zinc tantalate (C2) / HSE06 (remark: doubtful) / me* 1.25 mₑ
V₄WCr (P4/mmm) / SevenNet-l3i5 (machine-learned potential) (remark: doubtful: the cell is unstable against strain in DFT) / elastic tensor component C44 48.20 GPa / Hill-averaged Poisson ratio 0.397 / vL (polycrystal) 5.853 km/s / polycrystalline transverse sound velocity 2.419 km/s / θD from elastic constants 343.0 K
Ti₂FeIr₂CuGa₂ (P4̄m2) / HSE06 / ΔHf -0.61 eV per atom
LaNi₂Ga (R3̄m) / MACE-MPA-0 (machine-learned potential) / elastic tensor component C44 24.66 GPa / Hill-averaged Poisson ratio 0.321 / vL (polycrystal) 4.210 km/s / polycrystalline transverse sound velocity 2.162 km/s / θD from elastic constants 272.4 K
MgScTi (P3m1), on the lattice of MgScZr / revTPSS / density of states within about 0.2 eV of the Fermi energy 1.166 states/eV per atom / average Fermi velocity 1.441 10⁵ m/s
Ta₄WRu₃ (P4/mmm) / MACE-MPA-0 (machine-learned potential) / volume 16.3 Å³ per atom
ordered ZnS₀.₂₅Se₀.₇₅ (P3m1), at 4.5 GPa / PBEsol / calculated band gap 1.56 eV
Sc₂B₂AlN₅ (R3m) / r2SCAN / lowest zone-center optical phonon frequency (negative if imaginary) -563.0 cm-1 / mean electronic dielectric constant ε∞ 8.793 / direction-averaged n(0) 2.965
Mg2HfTiO6 (R3) / HSE06 / highest Gamma-point phonon wavenumber of the calculated cell 700.1 cm-1 / MgTiO₃–MgHfO₃ mixing energy (R3̄ endmembers as reference) 5.168 meV/atom
ordered In₀.₆Ga₀.₄N (R3m) / r2SCAN / volume 13.9 Å³ per atom
Ti₄C₃ (R3m) / r2SCAN / volume 11.6 Å³ per atom
YSnN₂ (R3̄m) / PET-OMat-S (machine-learned potential) (remark: without LO-TO splitting) / ω_max(Γ) 449 cm-1
Sc₂Pd₂HgAu (Amm2) / WC / density of states within about 0.2 eV of the Fermi energy 0.457 states/eV per atom
CrB-type niobium monoboride (Cmcm), -1.6% biaxial strain in the (001) plane / PBEsol / lowest zone-center optical phonon frequency (negative if imaginary) 231.8 cm-1
lanthanum niobate (C2/m) / r2SCAN / lowest zone-center optical phonon frequency (negative if imaginary) -136.0 cm-1 / mean electronic dielectric constant ε∞ 4.131 / direction-averaged n(0) 2.033 [experiment: LaNbO4 (fergusonite, C2/c): refractive index 2.077 (single crystal, least principal value)]
MgAl₂GeN₄ (I4̄2m) / r2SCAN / volume 11.0 Å³ per atom
carbon ditelluride (Pa3̄), at 1.5 GPa / HSE06+D3(BJ) / volume 28.9 Å³ per atom
Y₂Mn₂FeCoGe₄ (C222) / PET-OMat-S (machine-learned potential) / B0 107 GPa
LaCd (Cmcm) / MACE-MPA-0 (machine-learned potential) / lowest zone-center optical phonon frequency (negative if imaginary) 47.95 cm-1
ordered Sn₀.₅Ge₀.₅Se₂ (C2/m), +1.5% biaxial strain in the (100) plane / BEEF-vdW / volume 28.1 Å³ per atom
magnesium carbonate (P321) / PBEsol / volume 9.4 Å³ per atom [experiment: MgCO3 (R-3c): volume 9.30 Å³/atom (diffraction)]
Ba₂As (I4/mmm) / HSE06 / lowest zone-center optical phonon frequency (negative if imaginary) -41.33 cm-1
TiCoBi (F-43m) / PET-OMAD-S (machine-learned potential) / B0 131 GPa
Sr₂AuSb (P4/mmm) / PBEsol (remark: without LO-TO splitting) / ω_max(Γ) 149 cm-1